{"formula": "orthorhombic tantalum pentoxide", "sg": "Pmmn", "xc": "PET-OMAD-S (machine-learned potential)", "remark": "doubtful", "volume [Å³ per atom]": 13.8, "observed": "Ta2O5 (Pmmm): volume 12.73 Å³/atom (diffraction)"}
{"formula": "ilmenite-type zinc metatitanate", "xc": "PET-OMat-S (machine-learned potential)", "volume [Å³ per atom]": 10.7}
{"formula": "α-magnesium chloride", "sg": "R-3m", "xc": "PET-OMAD-S+D3(BJ) (machine-learned potential)", "volume [Å³ per atom]": 21.0, "observed": "volume 21.88 Å³/atom (diffraction)"}
{"formula": "monoclinic Al7InP3As2Sb3", "sg": "Pm", "xc": "DFT-r2SCAN", "volume [Å³ per atom]": 24.9}
{"formula": "GaTeCl", "sg": "Pnnm", "xc": "r2SCAN+D3(BJ)", "volume [Å³ per atom]": 28.9, "observed": "volume 28.80 Å³/atom (diffraction)"}
{"formula": "orthorhombic platinum nickel silicide PtNiSi2", "sg": "Pmn2_1", "xc": "DFT-r2SCAN", "volume [Å³ per atom]": 13.6}
{"formula": "hexagonal intermetallic ZrTi2", "sg": "P-6m2", "xc": "PET-OMAD-S (machine-learned potential)", "volume [Å³ per atom]": 18.3}
{"formula": "WMo2S3Se3", "sg": "Cm", "xc": "PBE+D3(BJ)", "volume [Å³ per atom]": 18.5}
{"formula": "cubic ordered In0.25Al0.75As", "sg": "P-43m", "xc": "PET-OMat-S (machine-learned potential)", "volume [Å³ per atom]": 24.9}
{"formula": "trigonal platinum disulfide", "sg": "P-3m1", "xc": "PBE+D3(BJ)", "volume [Å³ per atom]": 17.3, "observed": "volume 18.26 Å³/atom (diffraction)"}
{"formula": "hexagonal intermetallic HfAl", "sg": "P-6m2", "xc": "DFT-PBE", "volume [Å³ per atom]": 19.7}
{"formula": "monoclinic Hf3GeO8", "sg": "C2/m", "xc": "DFT-PBE", "volume [Å³ per atom]": 12.1}
{"formula": "In4Te3S", "sg": "Pm", "xc": "MACE-MPA-0+D3(BJ) (machine-learned potential)", "volume [Å³ per atom]": 33.4}
{"formula": "rhombohedral intermetallic Li2Mg4CoAu", "sg": "R-3m", "xc": "DFT-r2SCAN", "volume [Å³ per atom]": 16.5}
{"formula": "trigonal ordered In0.5Al0.5Sb", "sg": "P3m1", "xc": "MACE-MPA-0 (machine-learned potential)", "volume [Å³ per atom]": 33.0}
{"formula": "monoclinic hafnium tungsten oxide HfWO4", "sg": "Pc", "xc": "DFT-PBEsol", "volume [Å³ per atom]": 10.8}